thallium yttrium iridium oxide TlY17Ir6O36 in P1, no. 1, without spin polarization by r²SCANh => enthalpy of formation -2.95 eV atom⁻¹
yttrium copper telluride YCuTe2 in P2/m, no. 10 by r²SCAN+rVV10 => enthalpy of formation -1.05 eV atom⁻¹
Ti2GeSi3 in C222_1, no. 20 by DFT-r2SCAN => enthalpy of formation -0.47 eV atom⁻¹
Li7VAs4 in C2/c by DFT-r2SCAN => enthalpy of formation -0.77 eV atom⁻¹
TiV2C2 in R-3m by DFT-r2SCAN => enthalpy of formation -0.74 eV atom⁻¹
LiBi9Si6O26 in P3, no. 143 by DFT-r2SCAN => enthalpy of formation -2.09 eV atom⁻¹
magnesium copper carbide Mg16CuC24 in C2, no. 5, without spin polarization by DFT-r2SCAN => enthalpy of formation 0.21 eV atom⁻¹
barium metasilicate in P4mm, no. 99 by r²SCAN+rVV10 => enthalpy of formation -2.94 eV atom⁻¹; vs experiment: BaSiO3 (P212121): formation enthalpy -1623.6 kJ/mol, or -3.3655 eV/atom (298 K)
titanium molybdenum nitride TiMoN2 in P-6m2, no. 187 by DFT-r2SCAN => enthalpy of formation -1.09 eV atom⁻¹
sodium platinum telluride Na2PtTe2 in Cmc2_1, no. 36 by r²SCAN+rVV10 => enthalpy of formation -0.79 eV atom⁻¹
CoSbSe in P2/m, no. 10 by r²SCAN+rVV10 => enthalpy of formation -0.20 eV atom⁻¹
Ru-Rh compound RuRh2 in Amm2, no. 38 by DFT-r2SCAN => enthalpy of formation 0.02 eV atom⁻¹
Li5Ni3Ti2O10 in P-1 by r²SCAN+U => enthalpy of formation -2.26 eV atom⁻¹
PrScO3 in Pnma by DFT-HSE06 => enthalpy of formation -3.61 eV atom⁻¹
Co-Ti-Sn compound Co2TiSn in P4/mmm, no. 123 by DFT-r2SCAN => enthalpy of formation -0.21 eV atom⁻¹; vs experiment: Co2TiSn (Fm-3m): formation enthalpy -154 kJ/mol (powder, 298 K, high-temperature direct synthesis calorimetry)
Nb6PdGa in Pm-3 by revTPSS => enthalpy of formation -0.19 eV atom⁻¹
LuRh4B4 in P42/nmc by DFT-r2SCAN => enthalpy of formation -0.62 eV atom⁻¹
Ce-Ni-Al compound CeNiAl in P-62m, no. 189 by DFT-r2SCAN => enthalpy of formation -0.55 eV atom⁻¹
Y11RhF36 in P1 by PBE0 => enthalpy of formation -4.05 eV atom⁻¹
Cs16Hg7CdI8Br24 in Cm, no. 8 by HSEsol => enthalpy of formation -1.37 eV atom⁻¹
calcium cobalt ruthenium boride Ca2CoRu3B4 in P-4m2, no. 115 by DFT-r2SCAN => enthalpy of formation -0.38 eV atom⁻¹
CrGeSbO6 in P4_2nm, no. 102 by r²SCAN+U+rVV10 => enthalpy of formation -1.99 eV atom⁻¹
potassium technetium nitride K3TcN3 in P2_1/c, no. 14 by DFT-r2SCAN => enthalpy of formation -0.39 eV atom⁻¹
V-W-Mo compound V2WMo in F-43m, no. 216 by DFT-r2SCAN => enthalpy of formation -0.09 eV atom⁻¹